{"formula": "monoclinic Ga2Ti2O7", "sg": "P21/c", "case": "(010) surface, 9.8-Å-thick slab", "xc": "HSEsol", "calculated direct band gap [eV]": 4.329}
{"formula": "orthorhombic Mn3PtNi4", "sg": "Cmmm", "xc": "r2SCAN", "near-Fermi-level density of states (DOS, window half-width ≈ 0.4 eV) [states/eV per atom]": 0.682, "spin polarization near EF [%]": -27.48, "Voigt–Reuss–Hill shear modulus [GPa]": 73.22, "Young's modulus (Voigt–Reuss–Hill average) [GPa]": 192.5, "maximum spin magnetic moment on a single atom [μ_B]": 3.821, "Poisson's ratio (Hill)": 0.315}
{"formula": "tetragonal NbMo", "sg": "P4/nmm", "case": "(100) surface, 4.5-Å-thick slab", "xc": "vdW-DF3-opt2", "near-Fermi-level density of states (DOS, window half-width ≈ 0.2 eV) [states/eV per atom]": 1.127}
{"formula": "cubic CaTl3", "sg": "Pm-3m", "xc": "r2SCAN", "volume per atom [Å³/atom]": 28, "expt.": "volume 27.54 Å³/atom (diffraction)"}
{"formula": "monoclinic Sn2GeCl8", "sg": "P21/c", "xc": "r2SCAN", "remark": "doubtful: it includes the strain energy of another functional's geometry", "heat of formation [eV/atom]": -1.0}
{"formula": "cubic magnesium silicide", "sg": "Fm-3m", "case": "(311) surface, 17.2-Å-thick slab", "xc": "rSCAN", "CBM depth below vacuum [eV]": 3.8}
{"formula": "orthorhombic La3NbO7", "sg": "Cmcm", "case": "substitutional Ce impurity at the La site (4-fold site), on 1 of 12 sublattice sites", "xc": "HSE06", "remark": "doubtful", "net μ_spin per cell [μ_B]": 1}
{"formula": "triclinic Cr2Ta2C3", "sg": "P-1", "xc": "r2SCAN", "lattice constant a [Å]": 3.019, "cell parameter along the b axis [Å]": 5.147, "length of lattice vector c [Å]": 5.381}
{"formula": "trigonal TlMnVCl6", "sg": "P312", "case": "(11-20) surface, 9.5-Å-thick slab", "xc": "r2SCAN", "CBM depth below vacuum [eV]": 5.6}
{"formula": "trigonal Ni2CuIn2", "sg": "P3m1", "xc": "SevenNet-0 (machine-learned potential)", "bulk modulus [GPa]": 115}
{"formula": "Heusler ErCu2In", "case": "(110) surface, 6.9-Å-thick slab", "xc": "PBEsol", "avg. NN distance rNN [Å]": 2.732, "z_max − z_min of the slab's atomic positions [Å]": 4.989, "shortest nearest-neighbor distance [Å]": 2.702}
{"formula": "G-phase Ti6Co7Al16", "case": "substitutional Mn impurity at the Co site (site 1 of 2), on 1 of 7 sublattice sites", "xc": "r2SCAN", "remark": "doubtful", "ΔE_sub [eV]": 1.3}
{"formula": "cubic W3Au", "sg": "Fm-3m", "xc": "r2SCAN", "near-Fermi-level density of states (DOS, window half-width ≈ 0.4 eV) [states/eV per atom]": 0.966}
{"formula": "tetragonal Ca2Ir3PdGe4", "sg": "P-4m2", "case": "neutral Ge self-interstitial, 30-atom supercell", "xc": "r2SCAN", "near-Fermi-level density of states (DOS, window half-width ≈ 0.4 eV) [states/eV per atom]": 0.449}
{"formula": "delafossite PdCoO2", "sg": "R-3m", "case": "substitutional Be impurity at the Co site, on 1 of 7 sublattice sites", "xc": "HISS", "near-Fermi-level density of states (DOS, window half-width ≈ 0.4 eV) [states/eV per atom]": 0.063}
{"formula": "monoclinic bis(hydrazine)manganese(II) chloride", "sg": "C2/m", "case": "neutral Mn on the Cl site, 30-atom supercell", "xc": "DD-r2SCANH", "calculated ε(lowest unoccupied) − ε(highest occupied) [eV]": 1.899, "net μ_spin per cell [μ_B]": 14, "maximum spin magnetic moment on a single atom [μ_B]": 4.621}
{"formula": "tetragonal IrCo5Ni", "sg": "I4mm", "case": "(100) surface, 5.1-Å-thick slab", "xc": "HSE06", "remark": "doubtful: the cells may differ in a second way, such as a distortion that only some of them made, so their differences needn't come from the stated change", "maximum spin magnetic moment on a single atom [μ_B]": 2.283}
{"formula": "hexagonal Mg4Rh2SnGe", "sg": "P-6m2", "xc": "PET-OMat-S (machine-learned potential)", "remark": "without LO-TO splitting", "highest optical phonon frequency at Γ [cm-1]": 286}
{"formula": "hexagonal Sc3RuCo2Sn3", "sg": "P-62m", "case": "substitutional As impurity at the Sn site, on 1 of 9 sublattice sites", "xc": "PBEsol+DMFT", "largest long-lived d-shell local moment in the paramagnetic state [μ_B]": 0.382, "instantaneous d-shell moment (maximum over sites) [μ_B]": 1.456}
{"formula": "rhombohedral BaMg2Zn2Ge2", "sg": "R-3m", "case": "substitutional Si impurity at the Ge site, on 1 of 8 sublattice sites", "xc": "PET-MAD-S 1.6 (machine-learned potential)", "ΔE_sub [eV]": 0.4}
{"formula": "Y2RhPd", "sg": "Fm-3m", "case": "(110) surface, 7.3 Å film", "xc": "r2SCAN+SOC", "vacuum work function [eV]": 3.5}
{"formula": "rhombohedral KSr2InBr6", "sg": "R3", "case": "neutral K on the Sr site (site 2 of 2), vs. pure elements, 30 atoms/cell", "xc": "HSE06", "remark": "doubtful: it includes the strain energy of another functional's geometry", "E_form [eV]": 2.8}
{"formula": "TiAlV2C4", "sg": "C2/m", "case": "(010) surface, 5.9 Å film", "xc": "r2SCAN", "avg. NN distance rNN [Å]": 1.938, "z_max − z_min of the slab's atomic positions [Å]": 4.502, "shortest nearest-neighbor distance [Å]": 1.856}
{"formula": "MgZr2Au3", "case": "(101)-oriented film, film thickness ca. 12 Å, Miller indices {301} in the underlying tetragonal lattice, Cu substitution at the outermost Au positions", "xc": "HISS", "vacuum work function [eV]": 3.9}